First-principles data

Compound	Space group	System	Functional	Remark	Theoretical bandgap energy [eV]	experimental value
K2Cu2Si3C	I4mm	-	rVV10	-	0.30	-
MgCdZnTe3(010) slab	Cm	d_slab = 8.9 Å	HISS+SOC	-	2.88	-
Ga2NP	-	(110) slab, roughly 9 angstroms thick, using the ordered phase's crystallographic axes, outermost phosphorus atoms replaced by arsenic	sX-LDA	-	1.85	-
LaCuAlSi2(100) slab	I-4m2	d_slab = 8.1 Å	WC	-	0.00	-
Nb2Ru	I4/mmm	-	HSE06 hybrid DFT	-	0.00	-
Ni3In4	C2/m	-	r²SCAN+rVV10	-	0.00	-
RhPtO2	R-3m	-	DFT (PBEsol)	-	0.00	-
epsilon-indium(III) sulfide	-	-	sX-LDA	-	1.02	In2S3 (β, I41/amd): band gap 2.1 eV (indirect)
1T-hafnium disulfide	-	two-dimensional (2D) nanosheet, N = 3 layers	PBE0@PBE	-	2.80	bulk HfS2 (P-3m1): band gap 1.96 eV (indirect)
Y2IrNiZn	Imm2	-	SOGGA	-	0.00	-
barium zinc oxysulfide(11-20) slab	P3m1	d_slab = 8.0 Å	HSE12	-	3.91	bulk BaZnOS (Cmcm): optical gap 3.9 eV (give or take 0.3, at an unstated temperature, by diffuse-reflectance spectroscopy)
CaS2	Immm	-	HISS	-	1.78	-
ordered PtS0.5Te1.5	C2/m	-	HSE06+D3(BJ)	-	0.00	-
LaPTe(010) slab	Pnma	d_slab = 6.0 Å	HSEsol	-	0.00	-
ZrSe2I2	C2/m	-	rVV10	-	0.99	-
SnGeO4	C2/m	(001) surface, 22.3 Å film	HSE12	-	4.59	-
CaPtGe	P-62m	-	HSE06 hybrid DFT	-	0.00	-
YbFe2(10-10) slab	P6_3/mmc	d_slab = 8.6 Å	DFT (PBEsol)	-	0.00	-
CoNi2Sn4(110) slab	C2/m	d_slab = 7.6 Å	HSEsol+SOC	-	0.00	-
ordered Hg0.4Zn0.6Se0.8Te0.2	Cm	-	OFR2	-	0.00	-
copper iodide	P-3m1	-	r²SCAN+D3(BJ)	-	2.15	CuI (γ, F-43m): band gap 3.1 eV (direct)
AgBi2SbTe4	I4/mmm	-	DFT (PBEsol)	-	0.00	-
cementite-type Cr3C(010) slab	-	d_slab = 6.6 Å	r2SCAN meta-GGA	doubtful	0.00	-
Ca2HfPbO6	P21/c	(010) surface, 5.8 Å film	HISS	-	3.93	-
ordered AlP0.25As0.5Sb0.25	I-4	-	PBE0	-	2.32	-
IrCuZnGa	I-4m2	-	TM	-	0.00	-
Ag2SiTe3(010) slab	Imm2	d_slab = 19.4 Å	HSEsol+SOC	doubtful: the gap is so narrow that the bands may be crossed or inverted	0.13	-
Sr2CaYMg8Pt4	Cm	-	r2SCAN meta-GGA	-	0.00	-
Y5AgIn4(101) slab	P4/mmm	d_slab = 10.5 Å	WC+SOC	-	0.00	-
RbLi2AcBi2	P-3m1	(11-20) surface, 9.8 Å film	HSE03	-	0.92	-
BaSbAsO6(11-20) slab	P312	d_slab = 5.1 Å	r2SCAN meta-GGA	-	3.35	-
antimony selenobromide	P3m1	-	DSH	-	1.61	SbSeBr (Pnma): band gap 1.92 eV (single crystal, photoconductivity spectrum)